We ran MACE-MPA-0 (machine-learned potential) on GeBi2S2Te2 [No. 119] (at 6 GPa) and found that its V/N is 27.4 Å3/atom.
When Ti2CrN3 [C2/m] is calculated with MACE-MPA-0 (machine-learned potential), the formation energy from the elements is -1.32 eV per atom.
We ran PET-OMat-S+D3(BJ) (machine-learned potential) on a sheet of Hf3S5Te (ε_biax = +1.5% in plane) (remark: without LO-TO splitting) and found that its highest optical phonon frequency at Γ is 307 cm^-1.
When SiO2 [Ima2] is calculated with non-SCC DFTB (tight binding), the V/N is 16.8 Å3/atom. Measurements on SiO2 (P3221) find a volume of 12.56 Å³/atom (diffraction).
When TaSbO5 [No. 38] (-1.6% uniaxial deformation along [010]) is calculated with PBEsol, the maximum first-shell O–neighbour separation r_max is 2.217 Å and the average Poisson strain is 0.407 %.
When ZrPbMg2O6 [No. 225] is calculated with MACE-MPA-0 (machine-learned potential), the V/N is 14.4 Å3/atom.
We ran PBE on AlGaSc2O6 [No. 146] and found that its me* is 2.76 m_0.
When WLaSrRbO6 [No. 216] is calculated with LDA, the calculated Eg^dir is 2.627 eV.
When V6SiAs [No. 200] is calculated with WC (remark: doubtful: it includes the strain energy of another functional's geometry), the formation energy from the elements is -0.50 eV per atom.
We ran SCAN on AlRuBi2O6 [No. 12] and found that its magnetization M is 0.00 μB/atom.
When titanium mononitride is calculated with PBEsol, the D(E) averaged from about 0.2 eV below to about 0.2 eV above EF is 0.406 states/eV per atom and the ⟨vF⟩ is 7.282 10⁵ m/s.
When trilithium bismuthide [No. 225] (at 2 GPa) is calculated with PBEsol, the lattice parameter a is 6.515 Å, the ρ_calc is 5.519 g/cm3, the mean NN distance is 2.821 Å and the average Li-site bond length (8 nearest neighbors) is 2.821 Å. When Li3Bi (cubic, Fm-3m) at ambient pressure is measured, a = 6.708 Å and the density is 4.98 g/cm³.
We ran WC on VWTa3C5 [No. 44] and found that its D(E) averaged from about 0.2 eV below to about 0.2 eV above EF is 0.448 states/eV per atom.
When Al2ScYO6 [No. 164] is calculated with r2SCAN, the V/N is 11.1 Å3/atom.
We ran r2SCAN on Sn2CdAg5 [No. 25] and found that its V/N is 19.5 Å3/atom.
We ran PBEsol on Ni3Pt3GeSi5 [No. 6] (sheared by +2.4% between the [010] and [001] axes) and found that its mean NN distance is 2.388 Å, its minimum first-shell coordination distance d_min of Si is 2.324 Å and its maximum first-shell Si–neighbour separation r_max is 3.063 Å.
We ran AM05 on InBN2 [No. 160] (at 5 GPa) and found that its me* is 0.18 m_0.
We ran PBEsol on a sheet of vanadium trichloride (ε_biax = +4.5% in plane) and found that its calculated band-gap energy is 0.00 eV.
When a sheet of ReNbS4 is calculated with PBEsol, the electron affinity (EA) is 4.41 eV.
We ran PET-MAD-S 1.6+D3(BJ) (machine-learned potential) on Bi2Sb2Se3Te3 [No. 8] (biaxially strained by -1.5% in the (001) plane) and found that its V/N is 30.4 Å3/atom.
When ordered Ge0.5Si0.5O2 [No. 14] is calculated with PBEsol, the V/N is 8.0 Å3/atom.
We ran PBE on ZrMg2SiO6 [No. 146] and found that its me* is 0.92 m_0.
We ran LDA on ordered Ge0.25Si0.75O2 [No. 12] (+2% uniaxial deformation along [001]) and found that its hole effective mass mh* harmonically averaged over directions is 1.269 m_0, its elastic strain energy is 2.744 meV per atom and its σ (uniaxial, tension positive) is 5.800 GPa.
We ran LDA on Zr2SrBaO6 [No. 123] (remark: doubtful) and found that its hole effective mass mh* harmonically averaged over directions is 1.196 m_0.